| Formula | Space group | System | Functional | Remark | Result | measured |
|---|---|---|---|---|---|---|
| W<sub>2</sub>Al | No. 136 | -0.5% biaxial strain parallel to (110) | PBE | - | density of states within about 0.4 eV of the Fermi energy 0.522 states/eV per atom; E<sub>strain</sub> 1.069 meV atom⁻¹; average in-plane stress (tensile positive) -2.337 GPa | - |
| NaSr<sub>2</sub>Ta<sub>3</sub>O<sub>10</sub> | No. 123 | - | PBE | without LO-TO splitting | highest Γ-point phonon frequency 908 cm-1 | - |
| ordered Si<sub>0.5</sub>Ge<sub>0.5</sub> | No. 194 | - | r²SCAN | - | volume per atom 17.9 Å³ per atom | - |
| BaZrO2Se | P4/mmm | at 2.5 GPa | LDA | - | calculated lowest direct band-gap energy E<sub>dir</sub> 1.868 eV | - |
| AuCu9In2 | Cmmm | at 6 GPa | PBE | - | calculated band gap E<sub>g</sub> 0.00 eV | - |
| L10 NiCu | P4/mmm | +0.5% uniaxial strain along [110] | LDA | - | mean carrier speed at the Fermi energy 2.946 10⁵ m/s; E<sub>strain</sub> 0.079 meV atom⁻¹; uniaxial tensile stress (negative in compression) 0.585 GPa | - |
| GeBiSbS<sub>4</sub> | - | two-dimensional (2D) nanosheet, +2% equibiaxial in-plane strain | LDA | doubtful | electron affinity (EA) 5.33 eV | - |
| WC-type niobium nitride | - | - | optB88-vdW | - | min. optical phonon freq. at Γ (imag. as negative) 499.5 cm-1 | - |
| MgAl3 | Cmmm | -3% biaxial strain in the (001) plane | PBEsol | - | min. optical phonon freq. at Γ (imag. as negative) 137.6 cm-1 | - |
| ordered ZnS<sub>0.5</sub>Se<sub>0.5</sub> | No. 156 | +1.6% biaxial strain parallel to (0001) | r²SCAN | - | volume per atom 21.6 Å³ per atom | - |
| C49 zirconium disilicide | - | - | SevenNet-l3i5 (machine-learned potential) | - | ΔH<sub>f</sub> -0.65 eV/atom | formation enthalpy = -159 kJ/mol (298 K) |
| α-quartz silica | No. 154 | - | PBE+D3(BJ) | - | elastic stiffness constant C<sub>33</sub> 104.6 GPa; elastic stiffness constant C<sub>44</sub> 56.52 GPa; Poisson's ratio (Voigt–Reuss–Hill average) 0.092; longitudinal acoustic velocity (polycrystalline average) 5.913 km/s; transverse sound velocity v<sub>t</sub> of the polycrystalline aggregate 3.964 km/s; θ<sub>D</sub> from elastic constants 553.1 K | C33 = 107.2 GPa (α-quartz, 298 K, constant electric field), C44 = 58.2 GPa (α quartz, single crystal), Poisson's ratio = 0.08 (quartz, isotropic mean value for mineral), longitudinal speed of sound = 5900 m/s (quartz), transverse speed of sound = 4.09 km/s (295 K, Voigt-Reuss-Hill average of measured elastic constants), Debye temperature = 586 K (quartz, single crystal) |
| In6AlGaSe8 | Amm2 | - | MACE-MPA-0 (machine-learned potential) | without LO-TO splitting | highest Γ-point phonon frequency 329 cm-1 | - |
| Mo<sub>3</sub>VS<sub>7</sub>Se | No. 156 | -1% biaxial strain parallel to (0001) | rev-vdW-DF2 | - | out-of-plane strain ε<sub>⊥</sub> for the (0001) orientation 0.442 % | - |
| columbite titanium dioxide | - | - | r²SCAN | without LO-TO splitting | highest Γ-point phonon frequency 823 cm-1 | TiO2 (P42/mnm): highest zone-centre phonon = 828 cm⁻¹ (300 K, polarised Raman) |
| ordered Sn<sub>0.125</sub>Si<sub>0.875</sub> | No. 215 | ε_[110] = +0.5%, uniaxial | GFN1-xTB (tight binding) | - | volume per atom 23.0 Å³ per atom | - |
| TiVO<sub>4</sub> | No. 44 | - | AM05 | - | calculated band gap E<sub>g</sub> 0.00 eV | - |
| HfZrTiN<sub>3</sub> | No. 156 | +1.5% biaxial strain parallel to (0001) | PBEsol | - | density of states within about 0.2 eV of the Fermi energy 0.342 states/eV per atom; E<sub>strain</sub> 6.656 meV atom⁻¹; average in-plane stress (tensile positive) 6.853 GPa | - |
| HfMn<sub>3</sub>Fe<sub>3</sub>SiGe<sub>5</sub> | No. 3 | +0.8% biaxial strain parallel to (100) | AM05 | - | density of states within about 0.4 eV of the Fermi energy 0.714 states/eV per atom; spin polarization near the Fermi level -23.55 %; maximum spin magnetic moment on a single atom 1.776 Bohr magnetons | - |
| Ca2LaFeO6 | R-3 | - | PET-OMat-S (machine-learned potential) | - | volume per atom 13.7 Å³ per atom | - |
| Cu<sub>2</sub>PF | No. 115 | - | vdW-DF-cx | doubtful: it relaxed to a cell whose proportions differ from the given one's by over 8% | calculated band gap E<sub>g</sub> 0.00 eV | - |
| NbMo3C2N2 | Pm | -0.8% biaxial strain in the (010) plane | r²SCAN | - | volume per atom 10.4 Å³ per atom | - |
| ordered In<sub>0.5</sub>Ga<sub>0.5</sub>Se | - | two-dimensional (2D) nanosheet, +2.4% equibiaxial in-plane strain | PBEsol | doubtful | electron affinity (EA) 4.72 eV | - |
| CoPt<sub>3</sub>Cu<sub>2</sub> | No. 156 | - | PBEsol | - | calculated band gap E<sub>g</sub> 0.00 eV | - |
| Al4NPAs2 | R3m | - | PBE | - | ΔH<sub>f</sub> -0.46 eV/atom | - |
| Hg3S2Se | P3m1 | - | PBE | - | min. optical phonon freq. at Γ (imag. as negative) 20.33 cm-1 | - |
| KPdIn | No. 216 | P = 1.5 GPa | MS2 | - | density of states within about 0.2 eV of the Fermi energy 0.523 states/eV per atom | - |
| BiSbSe<sub>3</sub> | - | two-dimensional (2D) nanosheet | HSE06@PBE | - | calculated lowest direct band-gap energy E<sub>dir</sub> 1.483 eV | - |
| CsCrI3 | P63/mmc | - | PBEsol | - | ΔH<sub>f</sub> -0.96 eV/atom | - |
| RuIr | P-6m2 | +1% biaxial strain in the (10-10) plane | PET-OMat-S (machine-learned potential) | - | E<sub>strain</sub> 5.356 meV atom⁻¹; average in-plane stress (tensile positive) 5.920 GPa | - |
| B1 cadmium telluride | - | - | PBE+SOC | - | volume per atom 28.3 Å³ per atom | CdTe (F-43m): volume = 34.01 Å³/atom (diffraction) |
| NaMnO<sub>2</sub> (sodium manganese dioxide) | No. 2 | - | PW91 | - | maximum spin magnetic moment on a single atom 3.490 Bohr magnetons | ordered moment = 2.92 μB (for Mn, neutron powder diffraction) |